Computed values

crystal  space group  system  method  remark  result  observed
RbCaClI2  P4/mmm  at 4 GPa  PBE  without LO-TO splitting  top optical phonon 361 cm-1  -
L12 PtNi$_{3}$  Pm-3m  using the PtCu$_{3}$ cell parameters  PW91  -  density of states within about 0.2 eV of the Fermi level 1.684 states/eV per atom; mean Fermi velocity 2.448 10⁵ m/s; spin polarisation near the Fermi level -72.29 %; largest spin moment on one atom 0.775 μB  -
ordered Ba$_{0.5}$Sr$_{0.5}$ZrO$_{3}$  Pmm2  -1% [010] uniaxial strain  PBEsol  doubtful  hole mass (harmonic mean over directions) 1.369 m_e  -
CrNbS$_{2}$O$_{10}$  P4  +3% [100] uniaxial strain  PBE  -  net moment 0.2 μB/atom  -
cubic perovskite yttrium monoaluminate  -  at a pressure of 2.5 GPa  PBE  -  volume 10 Å³/atom  YAlO3 (P63/mmc) at ambient pressure: volume = 12.34 Å³/atom (diffraction)
Mg$_{2}$SnTiO$_{6}$  P4/mmm  -  PBEsol  doubtful  hole mass (harmonic mean over directions) 1.394 m_e  -
Mg$_{2}$AsI  R3m  under biaxial strain of +1.5% in the (0001) plane  PBE+D3(BJ)  -  volume 31 Å³/atom  -
AgAuSn  I4mm  -  LDA (VWN)  doubtful  mean Fermi velocity 10.79 10⁵ m/s  -
KBi$_{2}$  Fd-3m  -  PBE+D3(BJ)  -  volume 35 Å³/atom  -
MnTe$_{2}$ (manganese ditelluride)  Pa-3  under biaxial strain of -1.5% in the (110) plane  LAK  -  net moment 1.2 μB/atom  -
TaWS$_{4}$  -  nanosheet, uniaxial strain ε$_{yy}$ = +1.5%, y in-plane and ⊥ shortest lattice vector  MACE-MPA-0 (machine-learned potential)  -  energy relative to the unstrained cell 2.239 meV/atom; uniaxial stress, positive in tension 1.538 N/m  -
SnCuO2  Pm  -  MACE-MPA-0 (machine-learned potential)  -  energy of formation -1.0 eV/atom  -